Calculated properties

At the DFT (r2SCAN) level, YMoB4 [Pbam] shows a bulk modulus K of 221 GPa.

At the DFT (r2SCAN) level, Ac₃GeSe₂ [Immm] shows a modulus of rigidity (G) of 35 GPa and an elastic modulus of 87 GPa.

At the phonons at Γ and the response to a field (r2SCAN+rVV10) level, ordered Mg₀.₄Hg₀.₂Zn₀.₄Se [I-4m2] shows a static dielectric constant εs (AMSET input) of 10.6 and an effective polar optical phonon energy of 18 meV.

According to hybrid DFT (HSE06), ordered BeGe₀.₅Si₀.₅N₂ [I-4] has an a-axis lattice thermal conductivity at 300 K (BTE, HSE06) of 92.21 W/m-K, a BTE-calculated LTC along the b axis at 300 K using HSE06 of 92.21 W/m-K, a κL along c at 300 K (HSE06, phonon BTE) of 112.39 W/m-K, a phonon mean-free-path at a normalised accumulated thermal conductivity of 0.5 at 300 K (Peierls–Boltzmann equation, HSE06) of 257.5 nm, an isotropic average of κl at 300 K in the absence of isotopic disorder (HSE06 Boltzmann transport calculation) of 115.45 W/m-K and a fraction of the scattering of heat-carrying phonons arising from four-phonon (4ph) processes in an HSE06 Boltzmann transport calculation at 300 K of 1.0 %.

According to r2SCAN, for its lowest face, Mg₃Ag₆In [P2₁/m] has a surface energy of 0.86 J/m^2 and a WF of 4.23 eV.

At the r2SCAN+rVV10 level, Ca₂AsCl [R-3m] shows a max. principal κL (300 K, BTE, r2SCAN) of 1.76 W/m-K.

According to DD-r2SCANH, TiSi₂O₆ [C2/c] has a calculated bandgap energy of 6.75 eV.

According to DFT (r2SCAN), the (10-16) surface plane of Ca₅Ta₄O₁₅ [P-3c1] has a surface energy γ of 1.06 J/m^2.

At the DFT (r2SCAN) level, Ba₃In₂O₅Te [Pmma] (ISPIN = 1) shows a ρ of 6.48 g/cm^3 and a cohesive energy Ec of 4.77 eV per atom.

Measurements on AlSb (F-43m) find a density of 4.218 g/cm³ (sphalerite) and a cohesive energy of 652 kJ/mol (heats of formation). At the DFT (r2SCAN) level, zinc-blende aluminium antimonide shows a ρ of 4.19 g/cm^3, an energy relative to the most stable decomposition products of -270 meV per atom and a cohesive energy Ec of 3.34 eV per atom.

According to phonons alone in r2SCAN, at 300 K, CaZn2 [Imma] has a r2SCAN electron mean free path at 300 K, including any spin-orbit correction of 7.8 nm and a ρph(300 K) from r2SCAN with any SOC correction of 21.22 μΩ-cm.

At the r2SCAN+rVV10 level, the (114) surface plane of calcium selenate [I4₁/a] shows a surface energy γ of 0.81 J/m^2.

According to phonons alone in r2SCAN, at 300 K, Nb₂B₃ [Cmcm] has a r2SCAN electron mean free path at 300 K, including any spin-orbit correction of 9.8 nm and an electron-phonon resistivity ρe-ph at T = 300 K of 11.79 μΩ-cm.

In experiments on Ag2HgSnSe4 (orthorhombic, Pmn21), the density is 6.523 g/cm³ (calculated from X-ray cell). At the optB86b-vdW level, Ag2HgSnSe4 [I-4] shows a ρ of 6.25 g/cm^3 and an energy relative to the most stable decomposition products of 30 meV per atom.

At the DFT (r2SCAN) level, sodium orthoplumbate [P-1] shows an average volume per atom of 15.4 Å³/atom.

At the DFT (r2SCAN) level, PtAl₅ [I4/mcm] shows a ρ of 5.44 g/cm^3, an energy relative to the most stable decomposition products of 36 meV per atom, a cohesive energy Ec of 4.39 eV per atom and a N(EF) of 0.17 per eV per atom.

According to an optimally tuned hybrid (PBE-based, with a spin-orbit correction), TlMgAsO4·6H2O [Pmn21] has a calculated smallest vertical gap minus fundamental gap at the optimally tuned hybrid level of 0.08 eV.

At the r2SCAN+rVV10 level, Ag2HgGeTe4 [I-42m] shows an average volume per atom of 31.6 Å³/atom.

According to r2SCAN+rVV10, In₃Te₂Se₂ [C2/m] has an E_form of -0.51 eV per atom.

At the HSE06 with independent particles level, Ag₂SnTe₂S [Cmc2₁] shows an independent-particle optical dielectric constant from the HSE06 band structure of 8.78 and a HSE06 absorption coefficient at 248 nm of 70.08 per μm.

As measured, LaPO4 (P21/c) has a thermal conductivity of 3.61 W/(m K) (polycrystal, 298 K, from thermal diffusivity). According to hybrid DFT (HSE06), lanthanum(III) phosphate [P2₁/c] (temperature: 300) has a κL along c at 300 K (HSE06, phonon BTE) of 3.15 W/m-K.

At the phonons alone in r2SCAN, at 300 K level, Nd4Sb3 [I-43d] shows a r2SCAN electron mean free path at 300 K of 1.9 nm.

At the DFT (r2SCAN) level, AgAl₃ [Pmmn] shows a modulus of rigidity (G) of 52 GPa and an elastic modulus of 133 GPa.

According to DFT (r2SCAN), Rb2TiSi3O9 [P63/m] has a bulk modulus K of 80 GPa.